* AgFe2GaTe4 in P1: HSE06 (remark: not the ground state; doubtful) calculated energy band gap 0.32 eV
* HfZr2N in Cmc21, -3% biaxial strain in the (010) plane: r2SCAN electronic DOS in a window of about ±0.2 eV centered on the Fermi energy 0.642 states/eV per atom, strain energy 29.17 meV per atom, mean in-plane stress σ∥ (positive = tensile) -8.913 GPa
* Na5BiO5 in C2/m: mBJ electron effective mass m* 0.85 m0
* Mn2CoInN in P4/mmm, +2% biaxial strain parallel to (001): HSE06 maximum local spin moment 3.438 Bohr magnetons
* Nb3Mo2Cu in P4/mmm: PET-OMat-S (machine-learned potential) isotropic shear modulus μ (Hill approximation) 57.77 GPa, E_Hill 157.3 GPa, elastic constant C11 297.3 GPa, elastic constant C12 147.9 GPa, elastic constant C13 134.6 GPa, elastic constant C33 274.6 GPa
* Ga5Al3Te3Se5 in P3m1: SevenNet-l3i5+D3(BJ) (machine-learned potential) atomic volume 27.2 Å^3/atom
* wurtz-stannite AgCd2GaS4, uniaxially strained by -3.6% along [001], zero transverse strain: HSE06 calculated lowest direct bandgap 2.407 eV [lab value: unstrained AgCd2GaS4 (orthorhombic, Pmn21): optical gap = 2.15 eV (300 K)]
* Co3PtAl4 in Pmmm: HSE06 (remark: doubtful: a missing or small moment may come from starting with too little spin, or none) formation energy -0.57 eV per atom
* CoPt2Ni9 in P-3m1: PBEsol+DMFT maximum long-time d-shell magnetic moment in the paramagnetic phase 1.619 Bohr magnetons, max. instantaneous d moment 1.885 Bohr magnetons
* InScN2 in P-3m1, ordering with P-3m1 symmetry, 25% of pairs unlike: r2SCAN atomic volume 14.2 Å^3/atom
* Ni2PdCuIn2 in P-6m2: LDA atomic volume 14.3 Å^3/atom
* ZnSe in R3m, +1.5% biaxial strain parallel to (0001): HSE06 atomic volume 23.6 Å^3/atom [lab value: unstrained ZnSe (F-43m): volume = 22.76 Å³/atom (diffraction)]
* Fe2IrCo2NiGa2 in P-4m2: PBEsol lowest zone-centre optic mode frequency (negative when imaginary) 118.7 1/cm
* C4H12Br4FeAs in F-43m: HSEsol calculated energy band gap 3.22 eV
* Ta2Ag3 in I4/mmm: PBEsol (remark: without LO-TO splitting) ω_max(Γ) 178 1/cm
* CuAgCdSiSe2Te2 in P1: PBEsol atomic volume 25.9 Å^3/atom
* Zn2Pb3S3Se2 in R-3m: r2SCAN median of the optical transition energies 3.495 eV
* IrRhPt4Al8 in P2/m: rev-vdW-DF2 electronic DOS in a window of about ±0.4 eV centered on the Fermi energy 0.169 states/eV per atom
* Cd3Zn2STe4 in Cm: r2SCAN+rVV10 (remark: doubtful: it includes the strain energy of another functional's geometry) formation energy -0.57 eV per atom
* Pb4MgSe2Te3 in I4mm: r2SCAN+rVV10 formation energy -0.63 eV per atom
* VH4 in C2/c, on the lattice of SnH4: PBEsol+SOC net magnetic moment μ 0.20 μB per atom
* Fe5CoRh2 in P42/mmc: r2SCAN (remark: doubtful: it includes the strain energy of another functional's geometry) formation energy -0.19 eV per atom
* Fe4CoSn2 in R-3m: SCAN+rVV10 electronic DOS in a window of about ±0.2 eV centered on the Fermi energy 0.453 states/eV per atom, spin polarization near EF -32.22 %, maximum local spin moment 2.811 Bohr magnetons
* C14H14Cl2N2OZn in P-1, at a pressure of 1 GPa: r2SCAN+D3(BJ) (remark: doubtful) electron effective mass m* 6.13 m0